HSE gives Ca2PbS3 (space group P-3m1, no. 164) a computed direct band gap of 2.81 eV.
HSE predicts that LuBiCl6 (space group P-6) has a computed direct band gap of 4.47 eV.
r²SCAN predicts that Li4Ca2O(BO3)2 (space group C2/m, no. 12) has a computed direct band gap of 5.12 eV.
r²SCAN predicts that TlBiSe2 (space group R3m, no. 160) has a computed direct band gap of 0.66 eV.
HSE predicts that RbLuF4 (space group P21/m, no. 11) has a computed direct band gap of 9.04 eV.
HSE gives AcCl2F (space group P21/m) a computed direct band gap of 6.77 eV.
r2SCAN+U+rVV10 gives SrMn2O4 (space group P21/m) a computed direct band gap of 1.98 eV.
HSE predicts that TlHgAuTe2 (space group Pnma, no. 62) has a computed direct band gap of 0.95 eV.
HSE gives Sr2As2O3Se2 (space group Fdd2, no. 43) a computed direct band gap of 2.98 eV.
HSE predicts that RbI2Br (space group P213) has a computed direct band gap of 2.99 eV.
HSE gives K2NaAlP2 (space group Ibam) a computed direct band gap of 2.77 eV.
Measurements on SrMnO3 (4H hexagonal perovskite, P63/mmc) find a band gap of 2.5 eV (film, UV-Vis transmission). r2SCAN+U gives SrMnO3 (space group C2221) a computed direct band gap of 2.39 eV.
HSE gives K2C2O4 (space group Pbam, no. 55) a computed direct band gap of 4.43 eV.
r2SCAN+U predicts that Li2MnSiO4 (space group P1) has a computed direct band gap of 3.82 eV.
When YN (Fm-3m) is measured, the smallest direct gap is 1.45 eV (powder, optical absorption edge) and the density is 5.89 g/cm³ (X-ray density). HSE predicts that rock-salt YN has a computed direct band gap of 1.54 eV, a density of 5.87 g/cm^3 and an E_hull (compound itself excluded from the hull) of -1806 meV/atom.
HSE gives La2Cd3O2Br8 (space group P-3m1, no. 164) a computed direct band gap of 4.21 eV.